When Al1 Ga1 N2 [P3m1, No. 156] (P3m1 site ordering, fraction of unlike pairs = 50%) is calculated with MACE-MPA-0 (machine-learned potential), the E − E(P3m1 order, 33% unlike pairs) is 1.445 meV atom⁻¹. When L12 Ag3In is calculated with PET-MAD-S 1.6 (machine-learned potential), the mean atomic volume is 18.4 A^3/atom. Experiment gives it a volume of 17.79 Å³/atom (diffraction). We ran PET-MAD-S 1.6 (machine-learned potential) on In1 Li2 N1 [Cmcm, No. 63] (remark: doubtful: it relaxed to a cell whose proportions differ from the given one's by over 8%) and found that its bulk modulus B0 is 64 GPa. When La1 O8 Sc1 Ta2 [P2, No. 3] is calculated with DFT-PBEsol (remark: doubtful), the effective mass of electrons is 2.38 m_e. We ran DFT-PBEsol on Ag3 Sn1 [I4/mmm, No. 139] and found that its ΔEf is -0.03 eV per atom. As measured, Ag3 Sn1 (Pmmn) has a formation enthalpy of -18.8 kJ/mol (extrapolated from measurements at 327 to 427 K, at 298 K, by electromotive force measurements). When Cd3 Os4 Si3 [C2/m, No. 12] is calculated with revTPSS (remark: doubtful: it includes the strain energy of another functional's geometry), the ΔEf is 0.02 eV per atom. When Bi2Se [P-3m1] is calculated with vdW-DF-cx, the average DOS within approximately ±0.4 eV of the Fermi level is 0.470 states/eV per atom. We ran DFT-PBE on Co1 Mo1 [P4/mmm, No. 123] and found that its net magnetization is 0.65 μ_B/atom.